Benchmark for ThNi2B2C (I4/mmm)

### Band gap
| source | value | notes |
|---|---|---|
| measured | 0 eV | LuNi2B2C type, a metal, no gap |
| r2SCAN | 0.00 eV | calculated |

### Lattice constant c
| source | value | notes |
|---|---|---|
| measured | 10.19 Å | polycrystal, powder X-ray diffraction |
| r2SCAN | 10.11 Å | calculated |

### Superconducting temperature
| source | value | notes |
|---|---|---|
| measured | 8 K | LuNi2B2C type |
| r2SCAN, by Allen and Dynes formula | 8.9 K | calculated |
| PBEsol + SOC, by McMillan's formula | 4.9 K | calculated |
| r2SCAN, by McMillan's formula | 8.5 K | calculated |
| PBEsol + SOC | 4 K | calculated |
| PBEsol + SOC, by Allen and Dynes formula | 5 K | calculated |
| r2SCAN | 7.4 K | calculated |

### Lattice constant a
| source | value | notes |
|---|---|---|
| measured | 3.7 Å | polycrystal, powder X-ray diffraction |
| r2SCAN | 3.688 Å | calculated |